First-principles data

compound & space group & system & functional & result & experiment \\
\hline
InZrHf & P4/nmm, No. 129 & biaxially strained by -3.6% in the (110) plane & BEEF-vdW & near-Fermi-level density of states (DOS, window half-width ≈ 0.2 eV) 0.830 states/eV per atom; energy relative to the unstrained structure 46.43 meV per atom; direction-averaged in-plane stress σip (positive for tension) -9.478 GPa & - \\
VWS4 & Amm2 & - & r2SCAN+SOC & near-Fermi-level density of states (DOS, window half-width ≈ 0.2 eV) 0.169 states/eV per atom; maximum local spin moment 0.984 μB; largest magnitude of the atomic orbital moment μL 0.004 μB & - \\
ZnIr2V & P4/mmm, No. 123 & external pressure of 8 GPa & TM & near-Fermi-level density of states (DOS, window half-width ≈ 0.2 eV) 0.730 states/eV per atom; average electron speed at the Fermi level 5.086 10⁵ m/s & - \\
SnInCu & P42/mmc, No. 131 & - & HSE12 & near-Fermi-level density of states (DOS, window half-width ≈ 0.2 eV) 0.358 states/eV per atom & - \\
In4N3Sb & Pmm2, No. 25 & - & rVV10 & near-Fermi-level density of states (DOS, window half-width ≈ 0.2 eV) 0.182 states/eV per atom & - \\
Si3CGe2 & I-4m2, No. 119 & uniaxial strain ε = -2.4% along [110] & r2SCAN+rVV10 & near-Fermi-level density of states (DOS, window half-width ≈ 0.2 eV) 0.050 states/eV per atom; energy relative to the unstrained structure 4.612 meV per atom; uniaxial stress (tension positive) -3.536 GPa & - \\
NiZrSi & P63mc, No. 186 & keeping the TiNiSi lattice & DFT-r2SCAN & near-Fermi-level density of states (DOS, window half-width ≈ 0.2 eV) 0.225 states/eV per atom; isotropically averaged Drude plasma energy 2.036 eV; unscreened plasma energy in the basal plane 2.242 eV; free-carrier plasma energy in the c direction 1.541 eV; orientation-averaged ρλ product 40.88 10⁻¹⁶ Ω m²; resistivity–mean free path product in the basal plane 38.94 10⁻¹⁶ Ω m² & - \\
Tl4GeBi2S & I-42m, No. 121 & - & DFT (LDA) & near-Fermi-level density of states (DOS, window half-width ≈ 0.2 eV) 0.224 states/eV per atom & - \\
Cd2Ba & Fd-3m, No. 227 & - & DFT-HSE06 & near-Fermi-level density of states (DOS, window half-width ≈ 0.2 eV) 0.807 states/eV per atom & - \\
Ni2Si & P-62m, No. 189 & - & DFT-PBEsol & near-Fermi-level density of states (DOS, window half-width ≈ 0.2 eV) 0.401 states/eV per atom & - \\
SrPdP & I41md & - & DFT-HSE06 & near-Fermi-level density of states (DOS, window half-width ≈ 0.2 eV) 0.349 states/eV per atom & - \\
Ba2SrAg & P4/mmm & - & r2SCAN+D3(BJ) & near-Fermi-level density of states (DOS, window half-width ≈ 0.2 eV) 1.002 states/eV per atom; average electron speed at the Fermi level 2.978 10⁵ m/s & - \\
YCa3 & Pm-3m, No. 221 & - & DFT-r2SCAN & near-Fermi-level density of states (DOS, window half-width ≈ 0.2 eV) 1.377 states/eV per atom; average electron speed at the Fermi level 2.988 10⁵ m/s; isotropically averaged Drude plasma energy 3.501 eV; orientation-averaged ρλ product 16.75 10⁻¹⁶ Ω m² & - \\
AlY2 & I4/mcm, No. 140 & keeping the Y2Ga lattice & r2SCAN+rVV10+SOC & near-Fermi-level density of states (DOS, window half-width ≈ 0.2 eV) 1.268 states/eV per atom & - \\
Al2La2Sr & Cmmm, No. 65 & - & mBEEF & near-Fermi-level density of states (DOS, window half-width ≈ 0.2 eV) 1.026 states/eV per atom & - \\
Sc4As3S & Cmmm & - & DFT-r2SCAN & near-Fermi-level density of states (DOS, window half-width ≈ 0.2 eV) 0.232 states/eV per atom & - \\
CuMgBa2 & R3m, No. 160 & - & optB88-vdW & near-Fermi-level density of states (DOS, window half-width ≈ 0.2 eV) 0.911 states/eV per atom; average electron speed at the Fermi level 3.464 10⁵ m/s; isotropically averaged Drude plasma energy 3.323 eV; unscreened plasma energy in the basal plane 3.578 eV; free-carrier plasma energy in the c direction 2.743 eV; orientation-averaged ρλ product 22.70 10⁻¹⁶ Ω m² & - \\
AlCuRu & P4/nmm, No. 129 & keeping the FeCuAl lattice & DFT-r2SCAN & near-Fermi-level density of states (DOS, window half-width ≈ 0.2 eV) 0.715 states/eV per atom & - \\
InB3PSb3 & Pmm2, No. 25 & - & r2SCAN+rVV10 & near-Fermi-level density of states (DOS, window half-width ≈ 0.2 eV) 0.235 states/eV per atom & - \\
Ti7InN2 & Fm-3m & - & HSE12s & near-Fermi-level density of states (DOS, window half-width ≈ 0.2 eV) 0.917 states/eV per atom & - \\
TiPt2Se4Te2 & P-3m1 & - & r2SCAN+rVV10 & near-Fermi-level density of states (DOS, window half-width ≈ 0.2 eV) 0.295 states/eV per atom; spin polarization P close to the Fermi level 62.81 %; maximum local spin moment 0.266 μB & - \\
VS & P-6m2, No. 187 & - & r2SCAN-L & near-Fermi-level density of states (DOS, window half-width ≈ 0.2 eV) 0.796 states/eV per atom; average electron speed at the Fermi level 3.283 10⁵ m/s & - \\
WV & Fd-3m, No. 227 & biaxially strained by +1.5% in the (111) plane & DFT-PBEsol & near-Fermi-level density of states (DOS, window half-width ≈ 0.2 eV) 0.871 states/eV per atom; average electron speed at the Fermi level 5.242 10⁵ m/s; energy relative to the unstrained structure 6.630 meV per atom; direction-averaged in-plane stress σip (positive for tension) 4.989 GPa & - \\
Al4Ga2NiY & P4/mmm, No. 123 & - & SCAN+rVV10 & near-Fermi-level density of states (DOS, window half-width ≈ 0.2 eV) 0.182 states/eV per atom & - \\
AlTiTa & P4/nmm & on the lattice of MgTiTa & TPSS & near-Fermi-level density of states (DOS, window half-width ≈ 0.2 eV) 1.159 states/eV per atom & - \\
alpha-Ta & - & +2% [001] uniaxial strain, lateral dimensions fixed & LAK & near-Fermi-level density of states (DOS, window half-width ≈ 0.2 eV) 1.292 states/eV per atom; average electron speed at the Fermi level 5.665 10⁵ m/s; isotropically averaged Drude plasma energy 7.842 eV; unscreened plasma energy in the basal plane 7.922 eV; free-carrier plasma energy in the c direction 7.678 eV; orientation-averaged ρλ product 4.986 10⁻¹⁶ Ω m² & unstrained Ta (Im-3m): plasma energy = 7.2 eV (295 K, Drude fit), plasma energy = 6.2 eV \\
In2AuPd & P-3m1, No. 164 & - & DFT-PBEsol & near-Fermi-level density of states (DOS, window half-width ≈ 0.2 eV) 0.410 states/eV per atom; average electron speed at the Fermi level 9.445 10⁵ m/s; Hill-averaged shear modulus GH 15.39 GPa; Hill-averaged Young's modulus 43.93 GPa; elastic stiffness c11 105.0 GPa; elastic stiffness c12 100.1 GPa & - \\
Sc3C2 & P-3m1, No. 164 & external pressure of 15 GPa & DFT-HSE06 & near-Fermi-level density of states (DOS, window half-width ≈ 0.2 eV) 0.182 states/eV per atom & - \\
Cd2Au3 & I4/mmm, No. 139 & keeping the Au3Ag2 lattice & r2SCAN+SOC & near-Fermi-level density of states (DOS, window half-width ≈ 0.2 eV) 0.278 states/eV per atom & - \\
L12 Pd3Fe & - & external pressure of 2.5 GPa & WC & near-Fermi-level density of states (DOS, window half-width ≈ 0.2 eV) 0.924 states/eV per atom; average electron speed at the Fermi level 2.953 10⁵ m/s; spin polarization P close to the Fermi level -49.17 %; maximum local spin moment 3.312 μB & Pd3Fe (AuCu3 type, Pm-3m) at ambient pressure: ordered moment = 2.73 μB (for Fe, literature value, atomic order possibly incomplete) \\
CuCd & Pnma & on the lattice of PdCd & DFT-r2SCAN & near-Fermi-level density of states (DOS, window half-width ≈ 0.2 eV) 0.306 states/eV per atom & - \\
infinite-layer SrCuO2 & P4/mmm & +2.25% shear strain between [110] and [001] & r2SCAN+rVV10 & near-Fermi-level density of states (DOS, window half-width ≈ 0.2 eV) 0.173 states/eV per atom; average electron speed at the Fermi level 6.950 10⁵ m/s & - \\